First-principles data

According to r²SCAN, ErNiP [P63/mmc] has an atomic volume of 16.3 A^3/atom. According to r2SCANh, BaInBi [No. 156] has an atomic volume of 37.9 A^3/atom. According to r2SCAN+U, Y3MoO7 [No. 20] has an atomic volume of 13.1 A^3/atom. At the r²SCAN level, ErB2C2 [No. 127] shows an atomic volume of 9.9 A^3/atom. As measured, it has a volume of 9.97 Å³/atom (diffraction).